Computed values

[PBEsol] trigonal Ba₃OSe₂ [P3̄m1, No. 164]: Debye temperature from elastic wave velocities = 194.2 K
[OFR2] cubic intermetallic WIr₃ [Pm3̄m, No. 221]: ΔEf = -0.28 eV atom⁻¹
[PBEsol] B1 zirconium carbide, +3% (110) biaxial strain, out-of-plane dimension fixed (remark: without LO-TO splitting): ω_max(Γ) = 411 cm-1 [expt.: unstrained ZrC (Fm-3m): zone-centre TO phonon 13 THz (zone-centre optical mode, TO and LO not distinguished)]
[r2SCAN+SOC] tetragonal Cs₂SeF₂Cl₄ [I4/mmm, No. 139], +1.5% axial strain in the [110] direction: strain energy per atom = 0.265 meV/atom, stress along the uniaxial loading direction (positive for tension) = 0.196 GPa
[r2SCAN+SOC] tetragonal molybdenum gallium arsenide (MoGaAs) [P4/nmm, No. 129]: average volume per atom = 15.7 Å3/atom
[LDA] Ca2MgO3 [Immm], at 4.5 GPa: calculated band gap = 3.95 eV
[r2SCAN+rVV10] monoclinic Sn₃Se₂I₂ [C2/m, No. 12]: lowest zone-center optical phonon frequency (negative if imaginary) = 25.91 cm-1
[r2SCAN0] trigonal ordered Mg₀.₅Zn₀.₅O [P3m1, No. 156], +2% (0001) biaxial strain, out-of-plane dimension fixed: calculated direct gap Eg,dir = 4.256 eV [expt.: Mg0.5Zn0.5O (alloy, P63mc): band gap 4.5 eV (film)]